Computed values

Crystal & Space group & System & Functional & Remark & Result & measured \\
\hline
tetragonal TiBaO₃ & - & - & hybrid DFT (HSE06) & - & spectral reflectance at 589 nm 14.38 %; refractive index at a wavelength of 589 nm 2.222; optical extinction coefficient at a wavelength of 589 nm 0.000; refractive index at a wavelength of 193 nm 1.867; optical extinction coefficient at a wavelength of 193 nm 1.573 & refractive index 2.4 (average index) \\
VAlO₄ & No. 227 & - & DFT (PBEsol) & - & directionally averaged hole effective mass (harmonic mean) 1.411 m₀ & - \\
SnPbSe₂ & - & 2D slab, two layers, turned 180°, Pb over Sn & rVV10 & - & N(E) within ~0.2 eV of E_F 0.366 states/eV per atom; bilayer binding energy 0.707 J/m^2 & - \\
Pb2SeS & P4/mmm & 3 + 3 superlattice & PET-MAD-S 1.6 (machine-learned potential) & - & shear modulus (VRH average) 24.48 GPa; modulus of elasticity (Hill average) 63.43 GPa; Hill-averaged Poisson ratio 0.295; polycrystalline longitudinal elastic wave velocity v_l 3.300 km/s; polycrystalline transverse sound velocity 1.778 km/s; Debye temperature Θ_D from the average sound velocity 194.2 K & - \\
ramsdellite TiO₂ & - & - & hybrid DFT (HSE06) & - & unit-cell parameter a 9.439 Å; length of lattice vector b 2.957 Å; cell parameter along the c axis 4.891 Å; calculated density 3.886 g cm⁻³; nearest-neighbor distance averaged over all atoms 1.885 Å; mean nearest-neighbour (NN) distance of titanium for a coordination number of 6 1.960 Å & a = 9.459, b = 2.958, c = 4.902 Å (diffraction, on the paper's own axes), density 3.87 g/cm³ (TiO2-R (ramsdellite)) \\
SnY & No. 63 & - & DFT (LDA) & - & N(E) within ~0.4 eV of E_F 0.567 states/eV per atom & - \\
Ni₃Ba & No. 166 & - & PET-OMat-S (machine-learned potential) & - & atomic volume 19.7 A^3/atom & - \\
NbTaB₄ & No. 191 & 2 + 2 superlattice & BEEF-vdW & - & elastic constant C33 433.9 GPa; elastic constant C44 217.6 GPa; Hill-averaged Poisson ratio 0.223; polycrystalline longitudinal elastic wave velocity v_l 7.729 km/s; polycrystalline transverse sound velocity 4.618 km/s; Debye temperature Θ_D from the average sound velocity 724.8 K & - \\
CoRhAg & No. 25 & - & DFT (LDA) & doubtful: it includes the strain energy of another functional's geometry & ΔH_f 0.24 eV/atom & - \\
GaReSi & No. 129 & - & hybrid DFT (HSE06) & - & ΔH_f -0.44 eV/atom & - \\
Ir₄SiGe & No. 26 & 1 + 1 superlattice & DFT (PBEsol) & - & ΔH_f -0.30 eV/atom & - \\
ZrSeHI & - & sheet, two layers, turned 180°, Se over H & r²SCAN+D3(BJ) & doubtful & electron affinity 2.64 eV & - \\
SnCo₂Mn & No. 123 & - & r²SCAN+SOC & - & magnetic moment 1.28 μB per atom & SnCo2Mn (Fm-3m): saturation moment per atom 1.27 μB (saturation magnetisation) \\
MnVNbZr & No. 123 & 1 + 1 superlattice & DFT (LDA) & - & N(E) within ~0.4 eV of E_F 1.055 states/eV per atom & - \\
BiAgPdBaSb & No. 28 & 2 + 2 superlattice & DFT (r2SCAN) & - & ΔH_f -0.69 eV/atom & - \\
VPdIr2Pt2 & C2/m & 1 + 1 superlattice & MACE-MPA-0 (machine-learned potential) & - & incompressibility 267 GPa & - \\
Al₁₀IrCu & No. 47 & 1 + 1 superlattice & DFT (PBEsol) & - & atomic volume 15.3 A^3/atom & - \\
MgIrRuCoC & Pmm2 & 2 + 2 superlattice & DFT (PBEsol) & - & ΔH_f -0.04 eV/atom & - \\
MnCoRu4Sb2 & P4/mmm & 2 + 2 superlattice & DFT (r2SCAN) & not the ground state & magnetic moment 0.76 μB per atom & - \\
W₂NbTiC₃ & No. 10 & 2 + 2 superlattice & DFT (r2SCAN) & - & atomic volume 11.6 A^3/atom & - \\
MoP & P63/mmc & - & DFT (PBEsol) & - & calculated E_gap 0.00 eV & MoP (P-6m2): band gap 0 eV (a metal, no gap) \\
CdMgC₃ & No. 13 & 2 + 2 superlattice & DFT (r2SCAN) & - & ΔH_f 0.48 eV/atom & - \\
CaMgSbI & - & sheet, two layers, parallel, I over Sb & r²SCAN+D3(BJ) & - & calculated E_gap 1.89 eV & - \\
MoO₃ & No. 173 & - & DFT (PBEsol) & - & ΔH_f -1.93 eV/atom & MoO3 (orthorhombic, Pnma): formation enthalpy -745 kJ/mol (298 K) \\
YSeS & No. 59 & 2 + 2 superlattice & r²SCAN-L & - & directionally averaged hole effective mass (harmonic mean) 0.490 m₀; median photon energy hν for optical transitions 5.114 eV & - \\
NbGaBa₂O₆ & No. 225 & - & N12 & - & ΔH_f -2.68 eV/atom & - \\
Hf4GaSn & Pbcm & 2 + 2 superlattice & DFT (r2SCAN) & - & calculated density 12.02 g cm⁻³; nearest-neighbor distance averaged over all atoms 2.808 Å; unit-cell parameter a 13.57 Å; length of lattice vector b 6.779 Å; cell parameter along the c axis 5.422 Å; mean nearest-neighbour (NN) distance of tin for a coordination number of 10 2.921 Å & - \\
MoTiS₂TeSe & No. 156 & 1 + 1 superlattice & rVV10 & - & N(E) within ~0.4 eV of E_F 0.390 states/eV per atom & - \\
AgRu₄MoNb₂ & No. 123 & - & DFT (PBEsol) & - & N(E) within ~0.4 eV of E_F 0.774 states/eV per atom & - \\
Al₃CuPtRu & No. 65 & 1 + 1 superlattice & PET-OMat-S (machine-learned potential) & - & atomic volume 13.8 A^3/atom & - \\
2H-TaS₂ & - & - & rVV10 & - & ΔH_f -1.15 eV/atom & formation enthalpy -354 kJ/mol, or -1.223 eV/atom (powder, Kubaschewski's thermochemical tables) \\
TiCo2As2 & P-3m1 & - & DFT (PBEsol) & - & ΔH_f -0.49 eV/atom & - \\